DFT results

We ran GGA-PBEsol on monoclinic Pd2Cu3In2 (C2/m) and found that its average volume per atom is 14.8 Å³ per atom.

We ran HISS on hexagonal Mo3GaC2 (P6_3/mmc) and found that its D(E) averaged from about 0.4 eV below to about 0.4 eV above EF is 0.523 states/eV per atom.

When orthorhombic RbInTe (Cmcm) is calculated with PET-OMat-S (machine-learned potential), the lowest zone-center optical phonon frequency (negative if imaginary) is 38.77 cm-1.

We ran rVV10 on triclinic C8H6BrN3O2 (P-1) (+2.4% biaxial strain in the (001) plane) and found that its average volume per atom is 10.9 Å³ per atom. In the lab, unstrained C8H6BrN3O2 (P-1) shows a volume of 11.27 Å³/atom (298 K, diffraction).